HSE06 predicts that PbPoO3 [Cc] has a calculated smallest valence-to-conduction band separation at the same k-point of 3.56 eV.
HSE06 predicts that aluminum orthoborate [Cc] has a calculated smallest valence-to-conduction band separation at the same k-point of 7.58 eV, a crystallographic density Dx of 2.84 g/cm^3 and a decomposition energy ΔEd (compound minus competing phases) of 103 meV/atom.
HSE06 gives GaGeSe [R-3m] a calculated smallest valence-to-conduction band separation at the same k-point of 1.06 eV and a calculated E_gap with SO coupling of 0.95 eV.
r2SCANh gives BaTaNbO6 [P-1] a calculated smallest valence-to-conduction band separation at the same k-point of 5.22 eV, a calculated E_gap with SO coupling of 5.12 eV, a crystallographic density Dx of 6.01 g/cm^3 and a decomposition energy ΔEd (compound minus competing phases) of 14 meV/atom.
HSE06 gives K2Pd3Te4 [Fddd] a calculated smallest valence-to-conduction band separation at the same k-point of 1.11 eV, a calculated E_gap with SO coupling of 0.93 eV, a crystallographic density Dx of 5.43 g/cm^3 and a decomposition energy ΔEd (compound minus competing phases) of -35 meV/atom.
HSE06 predicts that LaYNb2O2N4 [Pmc21] has a calculated smallest valence-to-conduction band separation at the same k-point of 2.47 eV, a calculated E_gap with SO coupling of 2.26 eV, a crystallographic density Dx of 6.53 g/cm^3 and a decomposition energy ΔEd (compound minus competing phases) of 48 meV/atom.
HSE06 gives CsClF2 [R-3m] a calculated smallest valence-to-conduction band separation at the same k-point of 5.55 eV.
HSE06 gives Sr3SnO4 [I-43m] a calculated smallest valence-to-conduction band separation at the same k-point of 2.76 eV and a calculated E_gap with SO coupling of 2.53 eV.
HSE06 predicts that RhTa13O34 [P-1] has a calculated smallest valence-to-conduction band separation at the same k-point of 3.46 eV.
HSE06 gives In2Ga2GeSiAs3P [Cm] a calculated smallest valence-to-conduction band separation at the same k-point of 1.08 eV.
HSE06 gives Tl2SnBr6 [Fm-3m] a calculated smallest valence-to-conduction band separation at the same k-point of 2.17 eV.
HSE06 gives CsGdS2 [P63/mmc] a calculated smallest valence-to-conduction band separation at the same k-point of 3.12 eV.
HSEsol predicts that Zn2Pt2SnO8 [Pnnm] has a calculated smallest valence-to-conduction band separation at the same k-point of 2.99 eV, a crystallographic density Dx of 8.94 g/cm^3 and a decomposition energy ΔEd (compound minus competing phases) of 33 meV/atom.
HSE06 predicts that yttrium nitride [P63/mmc] has a calculated smallest valence-to-conduction band separation at the same k-point of 1.96 eV, a crystallographic density Dx of 5.02 g/cm^3 and a decomposition energy ΔEd (compound minus competing phases) of 100 meV/atom. In the lab, YN (Fm-3m) shows a smallest direct gap of 1.45 eV (powder, optical absorption edge) and a density of 5.89 g/cm³ (X-ray density).
HSE06 predicts that cubic perovskite RbPaO3 has a calculated smallest valence-to-conduction band separation at the same k-point of 5.26 eV, a crystallographic density Dx of 7.27 g/cm^3 and a decomposition energy ΔEd (compound minus competing phases) of -154 meV/atom.
HSE06 predicts that Mg2GaAl3C4 [P-3m1] has a calculated smallest valence-to-conduction band separation at the same k-point of 2.73 eV, a calculated E_gap with SO coupling of 2.36 eV, a crystallographic density Dx of 3.58 g/cm^3 and a decomposition energy ΔEd (compound minus competing phases) of 118 meV/atom.
HSE06 predicts that CsSn3BiSb2 [Pnma] has a calculated smallest valence-to-conduction band separation at the same k-point of 0.95 eV, a crystallographic density Dx of 5.67 g/cm^3 and a decomposition energy ΔEd (compound minus competing phases) of -1 meV/atom.
HSE06 predicts that cubic pyrochlore silver antimonate has a calculated smallest valence-to-conduction band separation at the same k-point of 2.12 eV. In experiments on it, the optical gap is 2.3 eV (at room temperature, by spectroscopic ellipsometry, on a polished pressed pellet).
HSE06 predicts that thallium indium diselenide [R-3m] has a calculated smallest valence-to-conduction band separation at the same k-point of 1.09 eV. As measured, TlInSe2 (TlSe type, I4/mcm) has a smallest direct gap of 1.36 eV (single crystal, forbidden direct transition, extrapolated to zero pressure, optical absorption).
HSE06+D3 predicts that In2GaSiS3 [P-3m1] has a calculated smallest valence-to-conduction band separation at the same k-point of 1.64 eV, a calculated E_gap with SO coupling of 1.64 eV, a crystallographic density Dx of 4.32 g/cm^3 and a decomposition energy ΔEd (compound minus competing phases) of 55 meV/atom.
HSE06 predicts that CaHgSe2 [R-3m] has a calculated smallest valence-to-conduction band separation at the same k-point of 1.70 eV.
HSE06+D3 predicts that Mg3SnGe2S6 [P-3m1] has a calculated smallest valence-to-conduction band separation at the same k-point of 0.74 eV, a crystallographic density Dx of 3.94 g/cm^3 and a decomposition energy ΔEd (compound minus competing phases) of 107 meV/atom.
HSE06 predicts that MgMnSe2 [P-4m2] has a calculated smallest valence-to-conduction band separation at the same k-point of 3.46 eV and a calculated E_gap with SO coupling of 3.40 eV.
HSE06 gives K3BaPr4CuSeS8 [Pmm2] (remark: 4f levels left out) a calculated smallest valence-to-conduction band separation at the same k-point of 0.95 eV.